O4 Si1 Ti1 (No. 26)
functional: DFT-r2SCAN
hole mass (harmonic mean over directions): 3.628 m_e

Fe1 O1 P1 (No. 14)
functional: DFT-PBEsol
net moment: 0.33 μB/atom

Cd2 Co1 Ni1 (No. 123)
functional: DFT (LDA)
density of states within about 0.2 eV of the Fermi level: 0.818 states/eV per atom
mean Fermi velocity: 2.489 10⁵ m/s

ScGa2AlN4 (P-42m), -2.4% biaxial strain in the (100) plane
functional: PET-OMat-S (machine-learned potential)
volume: 11.9 Å³/atom

pyrite-type MgF2, pressure: 4 GPa
functional: DD-r2SCANH
theoretical band gap: 13.54 eV
expt.: MgF2 (P42/mnm) at ambient pressure: band gap = 12.0 eV

Ga5N3As2 (R3m), on the lattice of Ga5N3P2
functional: DFT-PBEsol
lowest optical phonon at the zone centre (negative if imaginary): 34.65 cm⁻¹

Cd3 S2 Sn1 Te2 (No. 156), pressure: 6 GPa
functional: DFT-r2SCAN
lowest optical phonon at the zone centre (negative if imaginary): -37.87 cm⁻¹

Cd5 S4 Se1 (No. 82)
functional: Stillinger-Weber (force field)
remark: without LO-TO splitting
top optical phonon: 376 cm-1

Er1 P2 Ti2 Zr1 (No. 107)
functional: PET-OMat-S (machine-learned potential)
elastic constant C44: 85.41 GPa
Poisson's ratio (Hill average): 0.238
longitudinal speed of sound in a polycrystal: 5.812 km/s
transverse speed of sound in a polycrystal: 3.406 km/s
elastic Debye temperature: 433.7 K

Ge5 Pb3 (No. 25), at the lattice parameters of Sn3Ge5
functional: SevenNet-l3i5 (machine-learned potential)
remark: without LO-TO splitting
top optical phonon: 271 cm-1

Cu1 F6 Sn1 (No. 2)
functional: r2SCAN+rVV10
largest spin moment on one atom: 0.817 μB

O3-NaCoO2 (R-3m), -2% biaxial strain in the (0001) plane
functional: DFT-r2SCAN
volume: 9.0 Å³/atom

Pd2 Sc2 Zn1 (No. 12)
functional: r2SCAN+SOC
density of states within about 0.4 eV of the Fermi level: 0.649 states/eV per atom

ZnCrF6 (R-3), +2.4% uniaxial strain along [0001]
functional: DFT-HSE06
mean transverse strain: -1.167 %

Lu5 O12 W1 Y1 (No. 1)
functional: DFT-r2SCAN
lattice constant a: 6.322 Å
lattice constant b: 6.344 Å
lattice constant c: 6.358 Å
density: 9.081 g/cm³
mean distance to the nearest neighbour: 2.069 Å

S1 Te1 W1 (No. 164), (0001) plane strained biaxially by +2.4%
functional: B1WC
theoretical smallest direct gap: 1.937 eV

Heusler TiRu2Sn (No. 225)
functional: DFT-PBEsol
volume: 15.1 Å³/atom

Al2 Au1 Mg1 Pt2 Zr3 (No. 38)
functional: TM
theoretical band gap: 0.00 eV

Al2 Au1 Ti1 (No. 123)
functional: DFT-PBEsol
elastic Debye temperature: 400.7 K

Ca2 La4 N1 O1 Sn2 (No. 139)
functional: DFT (LDA)
remark: doubtful: it includes the strain energy of another functional's geometry
energy of formation: -1.43 eV/atom

Lu2O2Te (P-3m1), +1% biaxial strain in the (10-10) plane, other dimensions held
functional: DFT-r2SCAN
lowest optical phonon at the zone centre (negative if imaginary): 96.03 cm⁻¹

Cd1 Hg1 Se3 Zn1 (No. 9), uniaxial [010] strain of -1%
functional: r2SCAN+D3(BJ)-ATM
theoretical band gap: 0.65 eV

MoCrN (P4/nmm), on the lattice of NbCrN
functional: HSE12s
lowest optical phonon at the zone centre (negative if imaginary): 104.5 cm⁻¹

Al1 As1 (No. 136), uniaxial [110] strain of -2.4%
functional: DFT-r2SCAN
lowest optical phonon at the zone centre (negative if imaginary): 18.16 cm⁻¹
mean lattice thermal conductivity at 300 K: 31.99 W/(m K)
lattice thermal conductivity across the c axis at 300 K: 26.90 W/(m K)
lattice thermal conductivity along the c axis at 300 K: 42.18 W/(m K)
mean lattice thermal conductivity at 300 K with a single isotope of each element: 31.99 W/(m K)
expt.: unstrained Al1 As1 (F-43m): thermal conductivity = 84 W/(m K) (bulk, approximate value), thermal conductivity = 0.8 W/(cm K) (300 K); unstrained Al1 As1 (sphalerite, F-43m): thermal conductivity = 84 W/(m K) (300 K)

Ga1 S1 (No. 160), (0001) plane strained biaxially by -1.5%
functional: r2SCAN+D3(BJ)
volume: 20.9 Å³/atom
expt.: unstrained Ga1 S1 (P63/mmc): volume = 21.57 Å³/atom (diffraction)

Cs2Au2ZrS3Se (P1)
functional: DFT-PBEsol
remark: without LO-TO splitting
top optical phonon: 362 cm-1

Ca2 Ge3 Mn4 Pb1 (No. 38)
functional: DFT-r2SCAN
remark: doubtful
lowest optical phonon at the zone centre (negative if imaginary): 60.77 cm⁻¹

Ge1 Se6 Si1 Zn2 (No. 146), uniaxial [0001] strain of +1.5%
functional: optPBE-vdW
volume: 23.8 Å³/atom

Na1 Pd2 (No. 227)
functional: HISS
volume: 18.0 Å³/atom

As1 Au1 S1 (No. 8)
functional: HSE06+D3(BJ)
remark: doubtful
density of states within about 0.2 eV of the Fermi level: 0.302 states/eV per atom

Fe2 Ge4 Ir1 Ru1 Sr2 (No. 21)
functional: DFT-PBEsol
density of states within about 0.4 eV of the Fermi level: 0.728 states/eV per atom
spin polarisation near the Fermi level: -45.68 %
shear modulus (Hill average): 52.72 GPa
Young's modulus (Hill average): 133.1 GPa
highest zone-centre vibration of the computed cell: 288.3 cm⁻¹
largest spin moment on one atom: 1.312 μB

KNa2SbSeS3 (Cm)
functional: DFT-PBEsol
volume: 25.8 Å³/atom